First-principles data

crystal & symmetry & theory & volume per atom [Å³ per atom] & measured \\
\hline
ThRuSi & P4/nmm & PBE & 21 & - \\
BaMgSi & P4/nmm & r2SCAN & 28 & volume = 27.88 Å³/atom (diffraction) \\
ZrTiGe & I4/mmm & r²SCAN+rVV10 & 18 & - \\
Ca3Y2Ni7 & P-3m1 & r2SCAN & 17 & - \\
ThNiSbN & P4/nmm & r2SCAN & 19 & - \\
TlAsO3 & Pbcm & r²SCAN+rVV10 & 16 & - \\
BaSi & Cmcm & r²SCAN+rVV10 & 31 & volume = 30.97 Å³/atom (diffraction) \\
YCu4Al & Cmmm & r2SCAN & 15 & - \\
Na17CaDy7Cl40 & P1 & r²SCAN+rVV10 & 26 & - \\
Cu3I2Cl & Cc & r²SCAN+rVV10 & 24 & - \\
ThCu2Sn2 & P4/nmm & r²SCAN+rVV10 & 21 & - \\
NdIrGe3 & I4mm & r2SCAN & 20 & - \\